Compound, Symmetry, Case, Theory, Result, measured
scheelite-type CaMoO4, I41/a, +1% equibiaxial strain in (001), DFT-HSE06, calculated min. direct gap 4.889 eV, "unstrained CaMoO4 (I41/a): band gap 3.87 eV (powder, optical band gap)"
Al3 As2 P1, P63mc, "uniaxial [1-100] strain of -3%, laterally clamped", sX-LDA, calculated min. direct gap 2.305 eV, -
NaInSe2, R-3m, -, AM05, calculated min. direct gap 1.256 eV, -
GaAlSeS, P3m1, -3% biaxial strain in the (0001) plane, GW (G₀W₀@r2SCAN), calculated min. direct gap 3.649 eV, -
O4 Sc1 Ta1, Cmmm, -, DFT-HSE06, calculated min. direct gap 4.263 eV, -
B2 O6 Pb1 Sn1, R-3, -, optPBE-vdW, calculated min. direct gap 3.678 eV, -
O1 Sn1, P213, -, WC, calculated min. direct gap 2.007 eV, O1 Sn1 (P4/nmm): smallest direct gap 2.27 eV
La1 O3 Y1, P3m1, -0.75% equibiaxial strain in (0001), DFT-HSE06, calculated min. direct gap 5.957 eV, -
K2O, Pnma, -, LDA (VWN), calculated min. direct gap 2.154 eV, -
Be1 Ca1 P4 Si1 Sn1, I-4, -, HISS, calculated min. direct gap 2.179 eV, -
ilmenite-type ZnSiO3, -, "uniaxial [1-100] strain of -2.25%, laterally clamped", DFT-HSE06, calculated min. direct gap 6.347 eV; elastic strain energy 6.727 meV atom⁻¹; uniaxial stress σ (positive in tension) -10.87 GPa, -
stannite Cu2ZnSnS4, -, under uniaxial strain of -1.5% in the [100] direction, DFT-HSE06, calculated min. direct gap 1.144 eV, -
Pt1 S6 Sn1 Zr1, P3m1, -, LC-ωPBE, calculated min. direct gap 6.656 eV, -
Ca1 Se2 Sn1, R-3m, -, GW (G₀W₀@r2SCAN), calculated min. direct gap 1.628 eV, -
diamond (C), -, shear strain of +1.12% between the [001] and [110] directions, DFT-HSE06, calculated min. direct gap 6.851 eV; elastic strain energy 1.327 meV atom⁻¹; tangential stress 6.811 GPa, "unstrained C (diamond, Fd-3m): smallest direct gap 7.4 eV (single crystal, 300 K, type IIa, optical)"
H1 Li1 Lu2 O3, Immm, -, DD-PBE0+SOC, calculated min. direct gap 5.212 eV, -
Al2 Bi1 O8 Sb1, Cmmm, -, DFT-HSE06, calculated min. direct gap 2.104 eV, -
O2 Sr1 Zn1, Pnma, external pressure of 4 GPa, DFT-HSE06, calculated min. direct gap 3.998 eV, "O2 Sr1 Zn1 (Pnma): band gap 3.95 eV (nanostructure, optical absorption edge)"
MgTe, F-43m, -1% uniaxial strain along [001], PBEsol+D3(BJ)-ATM, calculated min. direct gap 2.477 eV, unstrained MgTe (F-43m): band gap 3.5 eV (quoted in the Experimental column of Table 1)
Ga1 O1, Imm2, under uniaxial strain of -1% in the [010] direction, DFT-PBEsol, calculated min. direct gap 1.476 eV, -
Br4 In1 K1 Rb2, P2/m, "uniaxial [001] strain of +2%, laterally clamped", sX-LDA, calculated min. direct gap 3.553 eV, -
Mo1 Se2 Te2 W1, P-6m2, -, DFT-HSE06, calculated min. direct gap 0.960 eV; directionally averaged hole effective mass (harmonic mean) 0.919 m_e, -
Si2Sb2TeSe5, P1, -, M06-SX, calculated min. direct gap 1.278 eV, -
Ag2 Ge1 S2 Te1, Cmc21, shear strain of +4.5% between the [010] and [001] directions, HISS, calculated min. direct gap 1.934 eV; elastic strain energy 2.662 meV atom⁻¹; tangential stress 0.746 GPa, -